Simulation summary

## TiZrPb2O6 (Pmm2)
PBE results
cell length a: 4.029 Å
length of lattice vector b: 7.974 Å
lattice parameter c: 4.464 Å
theoretical density: 7.520 g/cm3
mean nearest-neighbour (NN) spacing: 2.041 Å
d_min(Ti–first shell): 1.749 Å

## Ga5AlN6 (Cm), +0.8% biaxial strain in the (010) plane
HSE06@PBE results
calculated minimum vertical band gap: 3.229 eV

## ZnCd4Te5 (Imm2), -1% biaxial strain parallel to (001)
r2SCAN results
strain energy: 1.052 meV/atom
mean in-plane stress σ∥ (positive = tensile): -0.459 GPa

## PtNiGe (Amm2)
PBEsol results
enthalpy of formation: -0.37 eV/atom

## VTaNb4C2N4 (Cm), under uniaxial strain of +2% in the [100] direction
LDA results
calculated bandgap energy: 0.00 eV

## ilmenite-type SnMgO3 (R-3)
rigid-ion Morse (force field) results
average volume per atom: 11.5 A^3/atom

## TiNbO4 (Pmn21), +2.4% biaxial strain in the (100) plane
SevenNet-l3i5 (machine-learned potential) results
strain energy: 12.40 meV/atom
mean in-plane stress σ∥ (positive = tensile): 6.967 GPa

## NiCoFe2 (R-3m)
MEAM (force field) results
lowest optical phonon frequency at Γ (imaginary shown as negative): 98.62 cm-1

## W2InCuO8 (P2), under uniaxial strain of -1% in the [001] direction
PET-OMAD-S+D3(BJ) (machine-learned potential) results
strain energy: 0.597 meV/atom
uniaxial stress (tension positive): -1.684 GPa

## LiKO8I2 (R-3m), under 2.5 GPa
PBEsol results
cell length a: 5.628 Å
lattice parameter c: 19.06 Å
theoretical density: 4.076 g/cm3
mean nearest-neighbour (NN) spacing: 1.890 Å
d_min(Li–first shell): 2.293 Å
maximum first-shell bond length around lithium: 2.293 Å

## NbW4 (Fmmm), -3% uniaxial strain along [010], other dimensions held
LDA results
calculated bandgap energy: 0.00 eV

## PtSnS2Se2 (P2/m)
PBE+D3(BJ) results
remark: doubtful: the gap is so narrow that the bands may be inverted
electron band mass: 0.61 m_0

## Sn2S3Se, two-dimensional structure
PBEsol results
cell length a: 3.683 Å
length of lattice vector b: 6.369 Å
mean nearest-neighbour (NN) spacing: 2.590 Å
distance between the outermost atomic planes: 3.092 Å

## NbTaSe2S2I4, two-dimensional structure, uniaxially strained in-plane by +1.5%, normal to a shortest lattice vector
PBEsol results
strain energy: 1.005 meV/atom
2D uniaxial stress σ (positive in tension): 0.597 N/m

## InGaNAs (R3m)
LDA results
bulk elastic modulus: 97 GPa

## In3PAsSb (Imm2)
rev-vdW-DF2 results
remark: without LO-TO splitting
highest Γ-point phonon frequency: 274 cm-1

## orthorhombic perovskite TiBaO3, +1% biaxial strain parallel to (010)
GW (G₀W₀@PBE) results
calculated bandgap energy: 3.76 eV
expt.: unstrained TiBaO3 (tetragonal, P4mm): band gap 3.3 eV

## TeSe3 (P4/mmm), under uniaxial strain of -0.8% in the [001] direction
r²SCAN+D3(BJ) results
remark: doubtful
DOS within ~0.2 eV of EF: 0.487 states/eV per atom

## Ga2PAs (Cm)
PBEsol results
electron band mass: 0.07 m_0

## Y2CsCAs (P4mm)
PBE results
enthalpy of formation: -0.45 eV/atom

## Ga3AlPAs3 (Cm)
r2SCAN results
remark: doubtful: it includes the strain energy of another functional's geometry
enthalpy of formation: -0.51 eV/atom

## ilmenite-type ZnSiO3 (R-3)
MACE-MPA-0 (machine-learned potential) results
arithmetic mean of the Voigt and Reuss shear moduli: 55.83 GPa
E_Hill: 151.0 GPa
c11: 373.3 GPa
c12: 142.9 GPa
c13: 72.50 GPa
c33: 259.7 GPa

## HfSrO3 (Pm-3m), lattice parameters set to SrTiO3 values
LDA results
calculated bandgap energy: 3.72 eV
expt.: unstrained HfSrO3 (cubic perovskite, Pm-3m): band gap 6.1 eV

## cubic CsPbBr3 (Pm-3m), -1.5% uniaxial strain along [110]
PBEsol results
average volume per atom: 40.2 A^3/atom
expt.: unstrained CsPbBr3 (Pm-3m): volume 40.45 Å³/atom (diffraction)

## WTaTe4, two-dimensional structure, biaxial strain ε∥ = -1%
LDA+SOC results
DOS within ~0.2 eV of EF: 0.628 states/eV per atom

## Zn2CdMgO4 (Cm), +1% biaxial strain parallel to (001)
PBE results
average volume per atom: 13.5 A^3/atom

## LaNiAl3 (I4mm)
PBE results
remark: without LO-TO splitting
highest Γ-point phonon frequency: 306 cm-1

## rhombohedral Sb (R-3m), +1% biaxial strain in the (0001) plane
SCAN results
remark: doubtful
DOS within ~0.2 eV of EF: 0.107 states/eV per atom

## TlCrF3 (Pm-3m)
PBEsol results
theoretical density: 7.214 g/cm3
mean nearest-neighbour (NN) spacing: 2.254 Å
cell length a: 4.163 Å
average distance from the Tl site to its 12 nearest neighbors: 2.944 Å

## AlGaIn2Sb4 (P-4m2)
PET-OMat-S+D3(BJ) (machine-learned potential) results
lowest optical phonon frequency at Γ (imaginary shown as negative): 35.31 cm-1

## Hf2InLiO6 (Pmm2), under 12 GPa
HSE06@PBE results
calculated bandgap energy: 2.73 eV

## Ge4S5Se3, two-dimensional structure
HSE06 results
remark: doubtful: the step to a band edge, which was taken from another method's bands, may not hold here
calculated bandgap energy: 0.53 eV